[optB86b-vdW] rhombohedral bismuth (#166): average volume per atom = 35.4 Å3/atom [observed: volume = 35.07 Å³/atom (78 K, diffraction)]
[PBE+D3] HgIn2Te4 (I-42m) (remark: of the electrons alone, at long wavelengths): n = 3.53, n_max − n_min = 0.0981
[MACE-MPA-0 (a learned potential that was trained on PBE), at its own relaxed structure and not DFT's] InBr3 (C2/m): average volume per atom = 37.8 Å3/atom [observed: volume = 30.33 Å³/atom (diffraction)]
[r2SCAN0] L21 Ru2MnGa: ΔHf = -0.35 eV/atom
[QSGW] zinc-blende InSb (F-43m), on the r2SCAN+rVV10 structure: calculated bandgap energy = 0.37 eV [observed: band gap = 0.17 eV (sphalerite, 300 K, direct)]
[r2SCAN+rVV10, corrected for spin-orbit coupling] Cs2HgSn3Se8 (#19): ΔHf = -0.72 eV/atom
[PBE+U] Fe3Al2Si3O12 (#230): average volume per atom = 9.9 Å3/atom [observed: volume = 9.57 Å³/atom (293 K, diffraction)]
[DFT (r2SCAN)] potassium tetracyanomercurate (#227): E_coh = 4.72 eV/atom
[hybrid DFT (HSE06)] rock-salt sodium fluoride (#225), on the r2SCAN structure: calculated bandgap energy = 8.61 eV [observed: band gap = 12.0 eV (rock-salt, approximate)]
[vdW-DF3-opt2] melilite-type strontium magnesium disilicate: ΔHf = -3.17 eV/atom [observed: formation enthalpy = -921.74 kcal/mol (298 K)]
[AM05] quartz-type gallium arsenate: average volume per atom = 14.3 Å3/atom [observed: volume = 13.61 Å³/atom (173 K, diffraction)]
[BEEF-vdW] MgCu2-type CaAl2: isotropic shear modulus = 42.4 GPa, aggregate Young's modulus = 102 GPa, isotropic Poisson's ratio = 0.203, c11 = 115 GPa, c12 = 28.3 GPa, c13 = 28.3 GPa [observed: Young's modulus = 85.5 GPa (nanoindentation), C11 = 97 GPa]
[BEEF-vdW] spinel Tm2CdS4: ΔHf = -1.72 eV/atom
[HSE06+D3] B1 lutetium nitride: calculated bandgap energy = 0.78 eV [observed: band gap = 1.55 eV (rock-salt)]
[DFT (r2SCAN)] rhenium trichloride (#166) (remark: it relaxed far from the starting structure): average volume per atom = 28.3 Å3/atom [observed: volume = 26.13 Å³/atom (diffraction)]
[MS2] Cs2CdSn3Se8 (P212121): average volume per atom = 35.5 Å3/atom [observed: volume = 33.44 Å³/atom (293 K, diffraction)]
[DFT (PBE)] Ba2CuTeO6 (C2/m) (remark: it relaxed far from the starting structure; the highest polar mode's): TO phonon frequency at Γ = 628 1/cm
[B3LYP] Cs2ZnGe3S8 (#14), on the r2SCAN+rVV10 structure (remark: it relaxed far from the starting structure): calculated bandgap energy = 3.50 eV [observed: Cs2ZnGe3S8 (phase not stated): band gap = 3.32 eV]
[revPBE+D3] chalcopyrite zinc tin phosphide (remark: of the electrons alone, at long wavelengths): n = 3.40, n_max − n_min = 0.00195
[DFT (PBE)] MgTe2O5 (#60): average volume per atom = 15.2 Å3/atom [observed: volume = 14.44 Å³/atom (295 K, diffraction)]
[BLYP] colquiriite-type LiSAF: K0 = 56 GPa
[DFT (r2SCAN)] beta-brass (CuZn) (Pm-3m): length of lattice vector a = 2.919 Å [observed: a = 2.94 Å (β', B2, phase below 450 °C)]
[DFT (r2SCAN)] CTGS (#150): lattice constant c = 4.981 Å [observed: a = 8.107, c = 4.982 Å (single crystal, single-crystal X-ray diffraction)]
[PET-OMat (a learned potential that was trained on PBE), at its own relaxed structure and not DFT's] TiCoSn (F-43m): average volume per atom = 17.6 Å3/atom [observed: volume = 17.97 Å³/atom (diffraction)]
[LAK] BaZnOS (Cmcm): ΔHf = -2.08 eV/atom
[DFT (LDA)] zinc oxide: length of lattice vector a = 3.187 Å, lattice constant c = 5.152 Å [observed: a = 3.25, c = 5.21 Å (wurtzite, 300 K)]
[DFT (LDA)] monoclinic strontium chromate: average volume per atom = 13.4 Å3/atom [observed: volume = 14.26 Å³/atom (diffraction)]
[DFT (r2SCAN)] wittichenite BiCu3S3: ΔHf = -0.29 eV/atom [observed: formation enthalpy = -0.3108 eV/atom (powder, 298 K, EMF with solid electrolyte)]
[HSE06 with spin-orbit coupling] AuTeI (P21/c), on the r2SCAN+rVV10 structure: calculated minimum direct band gap = 1.30 eV [observed: optical gap = 0.9 eV (approximate value, spectral reflectance)]
[DFT (r2SCAN)] monoclinic chlorate of potash: length of lattice vector a = 4.654 Å, lattice constant b = 5.564 Å, lattice constant c = 6.909 Å, unit-cell angle β = 108.06 ° [observed: a = 4.657, b = 5.591, c = 7.099 Å (single crystal, single-crystal X-ray diffraction, on the paper's own axes)]
[PBE0] marcasite-type osmium diantimonide: calculated minimum direct band gap = 2.10 eV
[vdW-DF2] Ag2MoI4O14 (#15): length of lattice vector a = 12.922 Å, lattice constant b = 5.957 Å, lattice constant c = 18.078 Å, unit-cell angle β = 98.29 °